Computed values

| formula | space group | case | method | remark | result | experiment |
|---|---|---|---|---|---|---|
| Sr$_{2}$TiPbO$_{6}$ | P4/mmm | - | MACE-MPA-0 (machine-learned potential) | - | mean atomic volume 13.9 Å^3/atom | - |
| ordered In$_{0.5}$Ga$_{1.5}$O$_{3}$ | Cm | pressurized to 1.5 GPa | DFT (LDA) | - | calculated minimum direct band gap 1.839 eV | In0.5Ga1.5O3 (alloy, monoclinic beta-Ga2O3 type (dominant), C2/m): band gap 4.55 eV (film) |
| Cd3Bi2 | Pn-3m | - | SevenNet-0 (machine-learned potential) | - | E$_{form}$ 0.11 eV per atom | - |
| wurtzite LaN | P6$_{3}$mc | - | MACE-MPA-0 (machine-learned potential) | doubtful: it relaxed to a cell whose proportions differ from the given one's by over 8% | C44 55.90 GPa; Hill-averaged Poisson ratio 0.320; polycrystalline longitudinal sound velocity 4.854 km/s; shear sound speed (polycrystalline) 2.498 km/s; elastic-constant Debye temperature T$_{D}$ 298.7 K | LaN (B1, Fm-3m): Debye temperature 300 K (calorimetric, computed per mole of metal atoms only, low-temperature specific heat) |
| 4H-SnS$_{2}$ | - | - | r2SCAN+D3(BJ) | doubtful: it includes the strain energy of another functional's geometry | energy relative to the 1T phase -0.060 meV/atom | - |
| SrC2N2Se2 | C2/c | -3.6% uniaxial strain along [001], other dimensions held | DFT-PBEsol | doubtful | average electron effective mass 1.38 m0 | - |
| ordered In$_{0.5}$GaAl$_{0.5}$O$_{3}$ | R3 | - | SevenNet-0 (machine-learned potential) | without LO-TO splitting | highest Γ-point phonon frequency 645 cm⁻¹ | - |
| TiCuSn | P6$_{3}$mc | - | MACE-MPA-0 (machine-learned potential) | - | E$_{form}$ -0.22 eV per atom | - |